Simulation summary

formula, symmetry, system, theory, remark, result, expt.
Ag1 Al1 Cu2, "F-43m, cubic", -, GGA-PBE, -, lattice parameter a 6.086 Å; mass density 7.720 g/cm³; mean nearest-neighbor separation 2.635 Å; min. Al–1NN distance 2.635 Å; largest Al–ligand distance in the first coordination shell 2.635 Å, -
Pb7S4Se3, R-3m, -1% uniaxial strain along [11-20], SevenNet-0 (machine-learned potential), -, strain energy 0.364 meV per atom; tension-positive uniaxial stress -0.411 GPa, -
t-Se, -, -, PBEsol+D3(BJ), -, theoretical direct band gap 0.429 eV, smallest direct gap = 1.95 eV (at an unstated temperature)
Ca2 Nb1 O6 Ti1, "P4/mmm, tetragonal", -, GGA-PBE, -, lattice parameter a 3.958 Å; cell length c 7.921 Å; mass density 4.240 g/cm³; mean nearest-neighbor separation 2.110 Å, -
Cl2 Ga1, "Pnna, orthorhombic", -, GGA-PBEsol, -, lowest zone-center optical phonon frequency (negative if imaginary) 16.63 1/cm, -
wurtzite ZnSe, "P63mc, hexagonal", -, DFT-LDA, doubtful: it includes the strain energy of another functional's geometry, energy difference ΔE with respect to the zincblende phase 4.83 meV per atom, -
C1 Nb2 Ni2 Ti2, "I-4m2, tetragonal", -, GGA-PBE, -, maximum site-projected spin moment 0.000 μB, -
Na1 Sb2 Se4 Tl1, "C2/m, monoclinic", "+2% [001] uniaxial strain, lateral dimensions fixed", GGA-PBEsol, without LO-TO splitting, highest Γ-point phonon frequency 175 1/cm, -
1T-PtSe2, "P-3m1, trigonal", external pressure of 1.5 GPa, r2SCAN meta-GGA, -, theoretical Eg 0.00 eV, "PtSe2 (1T, P-3m1): band gap = 0.62 eV (film, bilayer, scanning tunneling spectroscopy)"
WC-type MoP, -, under biaxial strain of -2% in the (10-10) plane, vdW-DF-cx, -, lowest zone-center optical phonon frequency (negative if imaginary) 426.3 1/cm, -
Mg1 O2 Zn1, "P3m1, trigonal", external pressure of 15 GPa, GGA-PBE, -, mean atomic volume 11.1 Å3/atom, -
Al4 As1 Sb3, "Cm, monoclinic", under biaxial strain of +1.5% in the (010) plane, GGA-PBE, -, mean atomic volume 29.4 Å3/atom, -
Fe2Pt3Ni3, Pmm2, +2.4% biaxial strain in the (001) plane, PET-OMat-S (machine-learned potential), -, mean atomic volume 13.5 Å3/atom, -
P1 Pd1 Te1, "Cm, monoclinic", -2% [100] uniaxial strain, MACE-MPA-0 (machine-learned potential), doubtful: it relaxed to a cell whose proportions differ from the given one's by over 8%, mean atomic volume 19.9 Å3/atom, -
Ga2 Mn3 N2 V3, "P-4m2, tetragonal", under biaxial strain of -1% in the (110) plane, GGA-PBE, -, N(E) within ~0.2 eV of EF 0.860 states/eV per atom; spin polarisation in the vicinity of the Fermi level -3.04 %; maximum site-projected spin moment 1.809 μB; strain energy 2.466 meV per atom; mean in-plane stress σ∥ (positive = tensile) -3.392 GPa, -
cuprite (Cu2O), -, -, GGA-PBEsol, -, lattice parameter a 4.223 Å; mass density 6.312 g/cm³; mean nearest-neighbor separation 1.828 Å, "a = 4.27 Å (cuprite), density = 6 g/cm³ (cubic)"
C6 Pb1 Si5, "P3m1, trigonal", -, HSE06@PBE, -, theoretical direct band gap 1.899 eV, -
Ni1 W3, "Fm-3m, cubic", -, EAM (force field), -, G_VRH 116.9 GPa; modulus of elasticity (Hill average) 301.3 GPa; elastic stiffness coefficient c11 368.9 GPa; elastic stiffness coefficient c12 171.7 GPa; elastic stiffness coefficient c44 131.0 GPa; ν (Hill average) 0.288, -
Ge3 Sb4, "Fd-3m, cubic", -, optB88-vdW, -, mean atomic volume 30.7 Å3/atom, -
rutile SnO2, -, "+2% biaxial strain in (001), no Poisson relaxation", GGA-PBE, -, lowest zone-center optical phonon frequency (negative if imaginary) 130.2 1/cm, -
Mo1 N2 Ti3, "Imm2, orthorhombic", under biaxial strain of -2% in the (100) plane, r2SCAN meta-GGA, -, largest Ti–ligand distance in the first coordination shell 2.130 Å; out-of-plane strain ε⊥ for the (100) orientation 2.086 %, -
Br2 Mn1, "C2/m, monoclinic", under biaxial strain of +1.6% in the (001) plane, rVV10, -, maximum site-projected spin moment 4.397 μB; strain energy 2.763 meV per atom; mean in-plane stress σ∥ (positive = tensile) 1.007 GPa, "unstrained Br2 Mn1 (CdI2 type, P-3m1): ordered moment = 5 μB (for Mn)"
Cs2PtC2, P-3m1, -, GGA-PBE, -, mass density 5.341 g/cm³; mean nearest-neighbor separation 2.257 Å; lattice parameter a 5.765 Å; cell length c 5.238 Å; avg. NN distance at the Cs site (3 neighbors) 3.374 Å, "a = 5.63, c = 5.229 Å (diffraction)"
Ta2 W1, "P-3m1, trigonal", -, DFT-LDA, -, mass density 18.33 g/cm³; mean nearest-neighbor separation 2.760 Å; lattice parameter a 4.517 Å; cell length c 2.798 Å; avg. NN distance at the Ta site (8 neighbors) 2.781 Å, -
Al5 Ga1 N6, "Pm, monoclinic", -, PET-OMAD-S (machine-learned potential), -, mean atomic volume 10.6 Å3/atom, -
Ge1 Pb1 S2 Se2, -, "two-dimensional crystal, constrained to the SnGeS2Se2 lattice", GGA-PBEsol, -, mean nearest-neighbor separation 2.487 Å; vertical height h between the lowest and highest atoms 3.178 Å; avg. NN distance at the Pb site (6 neighbors) 2.719 Å, -
Bi2 Fe1 O6 Sc1, "R3, rhombohedral", under biaxial strain of -2% in the (0001) plane, GGA-PBE, -, mean atomic volume 13.2 Å3/atom, -
Nb1 O4 V1, "Cmmm, orthorhombic", -1.5% [100] uniaxial strain, MACE-MPA-0 (machine-learned potential), -, strain energy 2.831 meV per atom; tension-positive uniaxial stress -5.223 GPa, -
Ag4ClI3, P3m1, +4.5% shear strain between [1-100] and [0001], GFN1-xTB (tight binding), -, shearing stress (τ) -0.027 GPa, -
CaZrSb2Si2, Imm2, -, GGA-PBEsol, -, N(E) within ~0.2 eV of EF 0.583 states/eV per atom, -
Ge2 W1, "I4/mmm, tetragonal", "+1% biaxial strain in (100), no Poisson relaxation", CHGNet 0.3.0 (machine-learned potential), -, lowest zone-center optical phonon frequency (negative if imaginary) -98.98 1/cm, -
C1 O8 Si3, "Cmmm, orthorhombic", -, MACE-MPA-0 (machine-learned potential), -, mean atomic volume 7.8 Å3/atom, -